DFT results

According to HSE06, the (100) Cu2HfS3 surface (P21/m) (12.1 Å film) has a computed smallest direct gap of 1.488 eV.
At the LDA level, Co substituting for Au in Nb3Au2 (I4/mmm) (25% Co) shows a density of states within about 0.4 eV of the Fermi level of 0.898 states/eV per atom.
According to rVV10, a neutral Cu vacancy (site 2 of 3) in Pt2NiCu5 (Pbam) (32-atom cell) has a density of states within about 0.4 eV of the Fermi level of 0.832 states/eV per atom.
At the PBEsol level, O-site H in stishovite (silica) (12.5% H) shows a computed widest gap near the Fermi level of 3.095 eV and a computed gap between filled and empty levels of 0.000 eV. When undoped SiO2 (P42/mnm) is measured, the optical gap is 8.75 eV (single crystal, 290 K, optical absorption threshold).